DFT results

r2SCAN gives In3AlSb4 (space group Pm) a lowest optical phonon at the zone centre (negative if imaginary) of 33.42 cm⁻¹.

AM05 gives RhAl7 (space group P4/mmm) a theoretical band gap of 0.00 eV.

PBEsol predicts that Cd2HgSe2Te (space group P3m1) has a bulk modulus of 48 GPa.

Experiment gives Co2FeIn (Fm-3m) a volume of 11.67 Å³/atom (diffraction). SevenNet-0 (machine-learned potential) gives Heusler Co2FeIn a volume of 13.3 Å³ per atom.